Within hybrid DFT (HSE06), tetragonal Mg<sub>5</sub>ZnO<sub>6</sub> in P4/mmm, no. 123 is found to have a calculated band gap of 4.7 eV.
trigonal KNaSbH in P3m1, no. 156 was studied in DSH, where its calculated band gap equals 2.0 eV.
orthorhombic carborundum in Imm2, no. 44 (+1.6% (100) biaxial strain, out-of-plane dimension fixed) was studied in DFT (r2SCAN), where its calculated band gap equals 0.8 eV. Experiment gives unstrained SiC (α, P63mc) a band gap of 2.9 eV (indirect, approximate).
PtHgF₆ in R3̄, rhombohedral was studied in GW (G₀W₀@r²SCAN), where its calculated band gap equals 4.4 eV.
hexagonal Zr<sub>2</sub>AgAuZn<sub>2</sub> in P-6m2, no. 187 was studied in r²SCAN+rVV10, where its calculated band gap equals 0.0 eV.
cubic NaLuRuH<sub>6</sub> in F-43m, no. 216 was studied in TM, where its calculated band gap equals 2.8 eV.
orthorhombic SrCuAl<sub>3</sub> in Fmm2, no. 42 was studied in AM05, where its calculated band gap equals 0.0 eV.
Within optB86b-vdW, rhombohedral In<sub>2</sub>Al<sub>5</sub>P<sub>3</sub>As<sub>4</sub> in R3m, no. 160 (under uniaxial strain of -3% in the [0001] direction) is found to have a calculated band gap of 1.2 eV.
rhombohedral ordered Ga<sub>0.2</sub>Al<sub>0.8</sub>Sb<sub>0.4</sub>As<sub>0.6</sub> in R3m, no. 160 was studied in GW (G₀W₀@HSE06), where its calculated band gap equals 1.2 eV.
Within DFT (LDA), CoTe2 in Pa-3 is found to have a calculated band gap of 0.0 eV. When CoTe2 (Pnnm) is measured, the band gap is 0 eV (a metal, no gap).
Within GW (G₀W₀@HSE06), Al4BP5 in R3m is found to have a calculated band gap of 2.2 eV.
Within hybrid DFT (HSE06), tetragonal ScZrCoZn in P4mm, no. 99 (sheared by +1.5% between the [001] and [100] axes) is found to have a calculated band gap of 0.0 eV.
CdO in P3m1 was studied in hybrid DFT (HSE06), where its calculated band gap equals 0.8 eV. As measured, CdO (rocksalt, Fm-3m) has a band gap of 0.84 eV (300 K, indirect).
Within DFT (LDA), ZrMg2Ga in I4/mmm is found to have a calculated band gap of 0.0 eV.
SrHg3Ga in I4mm (-0.75% uniaxial strain along [100]) was studied in hybrid DFT (HSE06), where its calculated band gap equals 0.0 eV.
Within hybrid DFT (HSE06), WSn3S3Se5 in P3m1 is found to have a calculated band gap of 0.0 eV.
cubic LiYPdGe in F-43m, no. 216 (cell parameters taken from LiYPdSn) was studied in hybrid DFT (HSE06), where its calculated band gap equals 0.4 eV.
Within DFT (r2SCAN), Y3CuSi2Al3 in P-62m is found to have a calculated band gap of 0.0 eV.
Within DFT (LDA), orthorhombic ordered Ba<sub>0.5</sub>Ca<sub>0.5</sub>Mo<sub>2</sub>O<sub>4</sub> in Amm2, no. 38 is found to have a calculated band gap of 0.0 eV.
Within hybrid DFT (HSE06), w-aluminium nitride (biaxial ε<sub>∥</sub> = -2.4%, (11-20) plane) is found to have a calculated band gap of 5.8 eV. Experiment gives unstrained AlN (2H, P63mc) a band gap of 6.2 eV (300 K).
Within hybrid DFT (HSE06), trigonal dizirconium carbide in P-31m, no. 162 is found to have a calculated band gap of 0.0 eV.
Within PBEsol0, rhombohedral NiCrF<sub>6</sub> in R-3, no. 148 is found to have a calculated band gap of 3.3 eV.
Within revTPSS, orthorhombic ordered Mg<sub>0.5</sub>Zn<sub>0.5</sub>ThN<sub>2</sub> in Pmm2, no. 25 is found to have a calculated band gap of 0.6 eV.
Within HISS, cubic Y<sub>3</sub>GaN in Pm-3m, no. 221 is found to have a calculated band gap of 0.0 eV.
hexagonal Ta<sub>4</sub>Ni<sub>3</sub> in P6/mmm, no. 191 was studied in HSEsol, where its calculated band gap equals 0.0 eV.
rhombohedral SrMgO<sub>2</sub> in R-3m, no. 166 was studied in WC, where its calculated band gap equals 3.5 eV.
Zr4Al in I4/m was studied in r²SCAN-L, where its calculated band gap equals 0.0 eV.
Within optB88-vdW, cubic TaMoCo<sub>4</sub> in F-43m, no. 216 is found to have a calculated band gap of 0.0 eV.
Ag2GeTe3 in Cmc21 was studied in PBE0, where its calculated band gap equals 1.3 eV. Experiment gives Ag2GeTe3 (phase not stated) a band gap of 0.25 eV (thermal gap, transport).
Within HSE06+D3(BJ), As2OSeS in P1 (-0.8% biaxial strain in the (010) plane) is found to have a calculated band gap of 1.3 eV.
orthorhombic ordered In<sub>0.25</sub>Ga<sub>0.75</sub>P<sub>0.25</sub>Sb<sub>0.5</sub>As<sub>0.25</sub> in Pmm2, no. 25 was studied in r²SCAN+D3(BJ), where its calculated band gap equals 0.2 eV.
Within hybrid DFT (HSE06), tetragonal ordered BeS<sub>0.5</sub>Se<sub>0.5</sub> in P-4m2, no. 115 is found to have a calculated band gap of 3.4 eV.